First-principles data

CHGNet 0.3.0 (machine-learned potential) run on Ti₄SrBa₅O₁₄ (Amm2) finished: volume = 14.5 Å³/atom
SevenNet-l3i5 (machine-learned potential) run on Ti4CoCu3 (I4mm), +0.8% biaxial strain in the (001) plane finished: volume = 14.2 Å³/atom
PBEsol run on FeSe₂I (C2/m) finished: volume = 22.4 Å³/atom
PBEsol run on NbCu2Al6 (Fmmm) finished: volume = 14.8 Å³/atom
GAM run on CuV₉ (Cmmm) finished: volume = 13.5 Å³/atom
PET-MAD-S 1.6 (machine-learned potential) run on Ta₅Ti₂ (R3̄m), uniaxially strained by +2% along [112̄0] finished: volume = 17.9 Å³/atom
r2SCAN-L run on IrMo₃N (Pm3̄m) finished: volume = 13.6 Å³/atom
HSE06 run on MnCo3Pd (Imm2) (remark: doubtful: the cell isn't fully relaxed) finished: volume = 13.4 Å³/atom
LDA run on alpha-sodium monouranate finished: volume = 13.1 Å³/atom [expt.: Na2UO4 (Pccn): volume 14.49 Å³/atom (diffraction)]
PBEsol run on CdLi₅Y₄La₂ (I4/mmm) finished: volume = 25.8 Å³/atom
PBEsol run on Fe₂MnSi (P4/mmm) finished: volume = 10.6 Å³/atom [expt.: Fe2MnSi (Fm-3m): volume 10.92 Å³/atom (diffraction)]
PBEsol run on Bi₂SnCd (Fm3̄m) finished: volume = 27.6 Å³/atom
PET-OMat-S (machine-learned potential) run on Mn₂Ge (P6₃/mmc), uniaxially strained by -2% along [0001] finished: volume = 12.7 Å³/atom
PET-OMat-S (machine-learned potential) run on NiAuSn8 (C222) finished: volume = 25.0 Å³/atom
r2SCAN+rVV10 run on MoLi₂Te₄ (I4̄2m), 2 GPa finished: volume = 29.3 Å³/atom
N12 run on SnSi₃Te₈ (C2) finished: volume = 35.3 Å³/atom
PET-OMat-S (machine-learned potential) run on AlCu₂Nb (Fm3̄m) finished: volume = 14.2 Å³/atom
PBEsol run on Sc₃S₂ (R3̄m), -4.5% equibiaxial strain in (101̄0) finished: volume = 18.0 Å³/atom
optPBE-vdW run on RhAlCu2 (Pmm2), -3% biaxial strain in the (001) plane finished: volume = 13.0 Å³/atom
r2SCAN+rVV10 run on Zr₃SSe₂Te₃ (P3m1) finished: volume = 28.0 Å³/atom
GFN1-xTB (tight binding) run on Ti₄CN₃ (Cmmm) finished: volume = 9.4 Å³/atom
rVV10 run on C₂H₆Zn (P2₁/c) finished: volume = 9.6 Å³/atom [expt.: volume 10.61 Å³/atom (150 K, diffraction)]
HSE06+D3 run on C₈O₄Se₂ (Pnnm), 1 GPa finished: volume = 14.5 Å³/atom [expt.: C8O4Se2 (Pnnm) at ambient pressure: volume 15.39 Å³/atom (diffraction)]
vdW-DF-cx run on Li2HCl (R-3m), +2% biaxial strain in the (0001) plane finished: volume = 13.7 Å³/atom
SCAN run on L10 IrNb finished: volume = 15.5 Å³/atom [expt.: volume 15.65 Å³/atom (diffraction)]
SCAN+rVV10 run on zirconium(IV) telluride (P6₃mc) finished: volume = 31.7 Å³/atom
r²SCAN run on YAgPo₂ (Fd3̄m) finished: volume = 31.5 Å³/atom
SevenNet-l3i5 (machine-learned potential) run on Zn₅SeTe₄ (I4̄m2) finished: volume = 28.3 Å³/atom
r²SCAN run on cerium gallate (R3̄c) finished: volume = 11.7 Å³/atom
rev-vdW-DF2 run on Sn4S5Se2Te (P3m1), -2.25% uniaxial strain along [11-20] finished: volume = 24.6 Å³/atom
HSE06 run on Bi₂Sr₂O₂Se₃ (C2/m), +3% equibiaxial strain in (001) finished: volume = 25.9 Å³/atom [expt.: unstrained Bi2Sr2O2Se3 (P21/c): volume 24.33 Å³/atom (295 K, diffraction)]
PBEsol run on Co₃MnHf₂ (P6₃/mmc) (remark: not the ground state) finished: volume = 13.0 Å³/atom